Crystal  Symmetry  Method  Atomic volume [Å³ per atom]  lab value
FeAlCrO4  Imma  r2SCAN  10.0  -
C22H4O2F8  P-1  HSE06+D3  11.0  volume 11.08 Å³/atom (296 K, diffraction)
Y3RuIn  Pm-3m  r2SCAN  29.4  -
CaAl2O4  C2  r2SCAN  12.9  CaAl2O4 (P21/c): volume 12.76 Å³/atom (diffraction)
ZrSnF6  P2/c  r2SCAN+rVV10  13.4  volume 13.83 Å³/atom (295 K, diffraction)
VCoSb  F-43m  r2SCAN  16.4  -
LaFe4P12  Im-3  r2SCAN  14.0  volume 14.13 Å³/atom (diffraction)
Cu2GaBS4  I-4  r2SCAN  16.2  -
YNb2O5N  P21/c  r2SCAN  12.3  -
Cu4GaSn  P-6m2  r2SCAN  14.2  -
InTeS  Pc  r2SCAN+rVV10  27.7  -
Mn5Ga2Al  I4/mmm  r2SCAN  14.0  -
Ca2RuIrO6  P21/c  HSE06  11.3  -
Mg4Rh3Au  R-3m  r2SCAN  15.2  -
NiCrTiS4  Imma  r2SCAN  17.1  -
Cs2SiP2  Ibam  r2SCAN  33.4  volume 32.66 Å³/atom (diffraction)